potassium disilicate [Cc] by DFT-PBEsol => average volume per atom 15.4 Å³ per atom [experiment: volume 15.15 Å³/atom (150 K, diffraction)]
filled skutterudite LaRu$_4$Sb$_{12}$ by revPBE+D3 => elastic tensor component C$_{33}$ 219 GPa, elastic tensor component C$_{44}$ 41.3 GPa, elastic tensor component C$_{66}$ 41.3 GPa
AlB2-type manganese diboride [P6/mmm] by DFT-PBEsol (remark: in its own antiferromagnetic order) => magnetic moment 0.00 μB/atom [experiment: saturation moment per atom 0.0833 μB (AlB2 type, bulk magnetic measurements)]
antifluorite beryllium carbide by optB86b-vdW => a-axis length 4.325 angstrom [experiment: a = 4.33 Å (CaF2 type)]
SrCrO4 [P21/c] by RPBE => average volume per atom 15.9 Å³ per atom [experiment: volume 14.26 Å³/atom (diffraction)]
malayaite (CaO$_5$SiSn) by PBE+D3 => heat of formation -2.58 eV atom⁻¹
Be4B [P4/nmm] by revTPSS => elastic tensor component C$_{33}$ 308 GPa, elastic tensor component C$_{44}$ 175 GPa, elastic tensor component C$_{66}$ 108 GPa
half-Heusler CoHfSb by B3LYP => average volume per atom 18.8 Å³ per atom
wurtzite gallium nitride [P6$_3$mc] by PBE0 (remark: the highest polar mode's) => zone-center transverse-optic mode frequency ω$_{TO}$ 559 cm^-1 [experiment: zone-centre TO phonon 558 cm⁻¹ (wurtzite, 300 K, E1, Raman scattering)]
Cs$_2$Se$_8$Sn$_3$Zn [P2$_1$2$_1$2$_1$], on the r2SCAN+rVV10 structure by HISS => calculated E$_g$ (direct) 2.35 eV [experiment: band gap 2.12 eV (orthorhombic)]
KY(TeO3)2 [Pnma] by rev-vdW-DF2 => calculated energy band gap 2.89 eV
orthorhombic germanium monosulfide by revPBE+D3 (remark: D3 may have made this false) => calculated E$_g$ (direct) 1.32 eV [experiment: smallest direct gap 1.59 eV (single crystal, 295 K, photoreflectance)]
cerium hexaboride [Pm-3m] by DFT-HSE06 => a-axis length 4.126 angstrom [experiment: a = 4.14 Å (CaB6 type (D21))]
B1 tantalum carbide by OFR2 => heat of formation -0.68 eV atom⁻¹ [experiment: formation enthalpy -34 kcal/mol, or -0.737 eV/atom (cubic face-centered)]
half-Heusler BiGdPd by HSE06+D3 => a-axis length 6.591 angstrom [experiment: a = 6.68 Å (single crystal, XRD on crystal facets)]
C15 TaV$_2$ by revPBE => heat of formation -0.11 eV atom⁻¹